trigonal HfMoN₂ (space group P3̄m1) by r²SCAN (remark: doubtful: the k-mesh, or the interpolation on it, may be too coarse) => near-Fermi-level density of states (DOS, window half-width ≈ 0.2 eV) 0.272 states/eV per atom, average Fermi velocity 3.658 10⁵ m/s
RhPd (space group P4/mmm), -3.6% uniaxial strain along [110], other dimensions held by LDA => near-Fermi-level density of states (DOS, window half-width ≈ 0.2 eV) 1.705 states/eV per atom, average Fermi velocity 3.661 10⁵ m/s
tetragonal HfO₂, +2% uniaxial strain along [001] by HSE06@PBE => computed E_gap 6.46 eV; vs observed: unstrained HfO2 (phase not stated): band gap 5.6 eV
CuAu-ordered Ga₀.₅Al₀.₅N, +1% biaxial strain in the (001) plane by SCAN => strain-induced change in total energy 1.747 meV per atom, half-trace of the in-plane stress tensor (compression negative) 2.752 GPa
trigonal Ta₂Nb₄C₃ (space group P3̄m1), -0.75% uniaxial strain along [1-100] by GGA-PBE => avg. transverse strain εT 0.208 %
orthorhombic ordered Sn₀.₄Ge₀.₃Si₀.₃ (space group Imm2) by r²SCAN (remark: doubtful) => near-Fermi-level density of states (DOS, window half-width ≈ 0.2 eV) 0.046 states/eV per atom
HfTi3O8 (space group C222), -2% biaxial strain in the (001) plane by GGA-PBEsol => conduction-band effective mass 0.63 m_0
alpha-Bi₂SeO₅, -4.5% biaxial strain in the (100) plane by rev-vdW-DF2 => volume per atom 15.3 Å3/atom; vs observed: unstrained Bi2SeO5 (Aem2): volume 15.91 Å³/atom (293 K, diffraction)
rhombohedral ordered In₀.₈Al₀.₂As (space group R3m) by MACE-MPA-0 (machine-learned potential) => stiffness matrix element C44 18.94 GPa
gamma-TiAl, +1% uniaxial strain along [100] by GGA-PBEsol => lowest zone-centre optic mode frequency (negative when imaginary) 271.1 cm⁻¹
trigonal ordered Na₀.₅Li₀.₅NbO₂ (space group P3̄m1) by LDA => hole eff. mass (directional harmonic avg.) 0.661 m_0
BaSrGe2S6 (space group P-6m2) by GGA-PBEsol => volume per atom 22.3 Å3/atom
rhombohedral ordered Sc₀.₆In₀.₄N (space group R3̄m), -1.5% biaxial strain in the (0001) plane by GGA-PBEsol => perpendicular strain ε⊥ along the (0001) normal 0.827 %
cubic CsPbF3 (space group Pm-3m), +0.75% biaxial strain in the (001) plane by PET-OMAD-S (machine-learned potential) => strain-induced change in total energy 0.756 meV per atom, half-trace of the in-plane stress tensor (compression negative) 0.713 GPa
monoclinic H₄MnO₂BrCl (space group Cm), +1.5% uniaxial strain along [010] by GGA-PBE => a 8.283 angstrom, b 8.953 angstrom, c 3.852 angstrom, mass density 2.493 g/cm3, nearest-neighbor distance averaged over all atoms 1.415 angstrom, shortest bond length from O to its first coordination sphere 0.991 angstrom
orthorhombic ordered W₀.₂₅Mo₀.₇₅N (space group Fmm2), +1.6% uniaxial strain along [010] by GGA-PBE => near-Fermi-level density of states (DOS, window half-width ≈ 0.2 eV) 0.559 states/eV per atom
YScInN3 (space group I4mm) by GGA-PBE (remark: without LO-TO splitting) => maximum zone-center phonon frequency (no LO-TO splitting) 561 cm⁻¹
tetragonal LaAlO₃ (space group I4/mcm) by GGA-PBE => ΔEf -3.32 eV atom⁻¹; vs observed: LaAlO3 (perovskite, R-3c): formation enthalpy -1801.6 kJ/mol (298 K)
tetragonal Mn₂Pd₃Ag₃ (space group I4mm), -1.5% uniaxial strain along [001] by GGA-PBE => avg. transverse strain εT 0.599 %
CsFeMo2O8 (space group P-3m1) by r²SCAN => volume per atom 18.9 Å3/atom
vysotskite (PdS) by GGA-PBEsol => volume per atom 16.9 Å3/atom; vs observed: volume 17.07 Å³/atom (diffraction)
tetragonal ZrGeSi₂Se₈ (space group I4̄) by GGA-PBEsol => ΔEf -0.39 eV atom⁻¹
ordered W₀.₅Mo₀.₅Se₂, 2D sheet by HSE06 => electron affinity (EA) 3.51 eV
MnFeNi6 (space group P4/mmm), +0.5% biaxial strain in the (100) plane by GGA-PBE => magnetic moment 1.26 Bohr magnetons per atom